Bi₂GaZr₆ (P6̄2m), neutral Vac(Bi) defect, supercell size: 27 atoms by r²SCAN+SOC => density of states within about 0.4 eV of the Fermi energy 0.628 states/eV per atom
In₄Pt(101) (P4/nbm), film 4.3 angstroms in thickness by DFT-PBEsol => average nearest-neighbor distance 2.684 Å, film thickness measured between the outermost atomic centers 3.988 Å, minimum atomic pair distance r_min 2.645 Å
TaNbWRu (F-43m), (110) surface, 4.5 Å film by r²SCAN+SOC => density of states within about 0.2 eV of the Fermi energy 1.041 states/eV per atom
La3YPt8 (Cm), Cu substituting for Pt (site 1 of 4), 1 in 24 by DFT-r2SCAN => lattice parameter a 9.550 Å, unit-cell edge length b 5.511 Å, cell parameter along the c axis 9.460 Å, mean distance between the dopant and its 6 nearest neighbours 2.641 Å, lattice volume change on a per-atom basis -0.411 %
BiHfZr (I4mm) by DFT-r2SCAN => lattice parameter a 3.778 Å, cell parameter along the c axis 9.750 Å
Cd₈S₃Se₅ (P3m1), neutral Seᵢ defect, pure-element reservoirs, 48-atom supercell by SCAN+rVV10 (remark: doubtful: it includes the strain energy of another functional's geometry) => E_f 1.31 eV
cobalt titanate (R3̄) by revTPSS => highest spin magnetic moment among all atomic sites 2.570 μ_B [experiment: ordered moment = 3.08 μB (for Co, at 1.5 K, by neutron diffraction, on a powder)]
Br₆GeMn₂ (C2/m), S(Br) defect (next to 2 Ge and 1 Mn), 1-in-24 replacement by DFT (LDA) => total magnetization of the cell 39 μ_B, highest spin magnetic moment among all atomic sites 4.572 μ_B